| Formula | Space group | Functional | Remark | Result | expt. |
|---|---|---|---|---|---|
| PbZn3Se2Te2 | Pm | PBEsol | - | volume 27.5 Å³/atom | - |
| BaLaN | P4/nmm | BLYP | - | volume 33.6 Å³/atom | - |
| MnGaGe | Fmmm | AM05 | doubtful: the result may owe much to the strain of another method's geometry | magnetization M 0.74 μ_B/atom | MnGaGe (P4/nmm): net moment = 0.553 μB/atom (at 4.2 K, from the saturation magnetisation) |
| AuGaO2 | R-3m | MACE-MPA-0 (machine-learned potential) | - | ΔE_f -1.28 eV per atom | - |